crystal & space group & system & observed & functional & magnetic moment per atom [μ_B/atom] \\
\hline
tetragonal CoPtPdMn & P4mm, #99 & - & - & TPSS & 1.39 \\
NiPtF6 & R-3 & +0.75% biaxial strain in the (0001) plane & unstrained NiPtF6 (LiSbF6 type, R-3): saturation moment per atom 0.136 μB (4.2 K, magnetization vs 1/H) & DFT (LDA) & 0.25 \\
spinel Ti$_2$MgO$_4$ & - & - & - & DFT-PBEsol & 0.05 \\
Heusler Co$_2$FeGe & - & - & net moment 1.44 μB/atom & DFT-PBE & 1.40 \\
triclinic NiMn$_2$K$_3$O$_6$ & P-1, #2 & - & - & DFT-r2SCAN & 0.58 \\
monoclinic Cr$_2$Hg$_4$As$_3$I$_3$ & Pm, #6 & biaxial ε$_∥$ = -0.75%, (100) plane & - & DFT-PBEsol & 0.66 \\
orthorhombic ZnNi$_2$Zr$_2$Ge & Amm2, #38 & -2% uniaxial strain parallel to [010] & - & DFT-PBEsol & 0.00 \\
orthorhombic CoLiPO$_4$ & Pnma, #62 & - & saturation moment per atom 0.5143 μB (olivine, orthorhombic, along b, pulsed-field magnetization) & DFT-HSE06 & 0.43 \\